Simulation summary

With DFT-r2SCAN, we obtain for HBO2 [P21/c] a static permittivity of 4.2. Experimentally, HBO2 (P21/c) has a static permittivity of 4.21 (II, ceramic, microwave frequency, cold sintered, 94.5% dense).
Calculations on Ru3Ti3AsP2 [P-6] with isotropic Eliashberg theory in r2SCAN yield a superconducting temperature by isotropic Eliashberg theory of 12.2 K.
Calculations on TaInO3 [Fd-3m] with DFT-HSE06 yield a calculated band gap of 0.00 eV.
Calculations on lithium triniobate [C2/c] with DFT-HSE06 yield a calculated least direct gap of 4.54 eV, a calculated band gap with spin-orbit coupling of 4.46 eV, a density of 5.00 g/cm³ and an energy above competing phases of -1 meV/atom. As measured, LiNb3O8 (P21/c) has a band gap of 3.76 eV (powder, diffuse reflectance) and a band gap of 3.89 eV (powder, optical absorption edge).